First-principles data

[PBEsol] Al6P4SbAs [Cm]: bulk modulus B = 77 GPa
[EAM (force field)] Fe2Co3Ni3 [P4mm, tetragonal] (remark: without LO-TO splitting): maximum zone-center phonon frequency (no LO-TO splitting) = 310 cm⁻¹
[HSEsol] ordered Hf0.25Zr0.75O2 [I-42m, tetragonal]: computed band gap = 5.77 eV
[PBEsol0] ordered Sn0.5Ge0.25Si0.25 [P3m1, trigonal], at 4.5 GPa: computed band gap = 1.04 eV
[r2SCAN] marcasite-type osmium diphosphide: V/N = 14.8 Å3/atom; vs measured: volume = 14.45 Å³/atom (120 K, diffraction)
[PET-MAD-S 1.6 (machine-learned potential)] ordered Si0.5Ge0.125Sn0.375 [P2, monoclinic]: Hill shear modulus = 34.76 GPa, isotropic Young's modulus in the Voigt–Reuss–Hill (VRH) scheme = 87.94 GPa, VRH Poisson's ratio = 0.265, hardness (Vickers, empirical estimate) = 5.249 GPa, speed of sound (longitudinal, polycrystalline) = 4.974 km/s, transverse wave speed cT in a polycrystalline solid = 2.813 km/s
[PBEsol] AsNbO4 [P-1, triclinic]: total (electronic + ionic) dielectric constant = 22.3
[PBEsol] ordered W0.75Mo0.25Ge0.75Si1.25 [P4mm, tetragonal], +1.2% (001) biaxial strain: V/N = 14.2 Å3/atom
[LDA] Mg2MnSe3 [C2/m, monoclinic] (remark: doubtful): electron effective mass = 0.28 m_e
[LDA] ferroelectric orthorhombic zirconia, uniaxial strain ∥ [010]: +1.5%: computed band gap = 3.69 eV; vs measured: unstrained ZrO2 (phase not stated): band gap = 5.7 eV (approximate)
[vdW-DF] Ti2YScO6 [P3m1] (remark: doubtful: it includes the strain energy of another functional's geometry): enthalpy of formation = -3.28 eV atom⁻¹
[r2SCAN] ordered Mg0.5Zn0.5S0.75Se0.25 [P1, triclinic], ordered P1 structure with 50% unlike-atom pairs: V/N = 21.8 Å3/atom
[GW (G0W0@PBE)] B3 aluminum arsenide: computed min. direct gap = 2.711 eV; vs measured: smallest direct gap = 3.1 eV (0 K, at zone centre)
[PET-OMAD-S (machine-learned potential)] LaIn3 [Pm-3m, cubic]: V/N = 26.0 Å3/atom
[LDA] B2 W0.5Mo0.5 [Pm-3m, cubic]: average DOS within approximately ±0.2 eV of the Fermi level = 0.533 states/eV per atom
[PBEsol] chromium monocarbide (CrC) [P-6m2, hexagonal], cell parameters taken from MoC: average DOS within approximately ±0.2 eV of the Fermi level = 0.427 states/eV per atom, ⟨vF⟩ = 2.865 10⁵ m/s, maximum atom-resolved spin moment = 0.000 Bohr magnetons
[EAM (force field)] NiAl5 [C2/m], -4.5% uniaxial strain along [100]: V/N = 14.6 Å3/atom
[EAM (force field)] Fe3CoNi2 [C2/m, monoclinic]: lowest zone-center optical phonon frequency (negative if imaginary) = 75.27 cm⁻¹
[rigid-ion Morse (force field)] strontium stannate (SrSnO3) [Imma, orthorhombic], uniaxial strain ∥ [100]: +1.6%: V/N = 13.5 Å3/atom; vs measured: unstrained SrSnO3 (Pnma): volume = 13.13 Å³/atom (diffraction)
[PBEsol] tantalum disulfide (TaS2), isolated sheet, +4% in-plane biaxial strain: electron work function = 6.09 eV
[PBEsol] ZnGaAlO4 [Imma, orthorhombic], +0.5% (001) biaxial strain (remark: doubtful): directionally averaged hole effective mass (harmonic mean) = 1.540 m_e
[HSE06@PBE] Sr2HfZrO6 [Amm2], at 12 GPa: computed band gap = 5.47 eV
[r²SCAN0] InSc3O6 [Cm, monoclinic]: computed band gap = 6.22 eV
[PBEsol] CePt2Si2 [P4/nmm, tetragonal]: V/N = 17.2 Å3/atom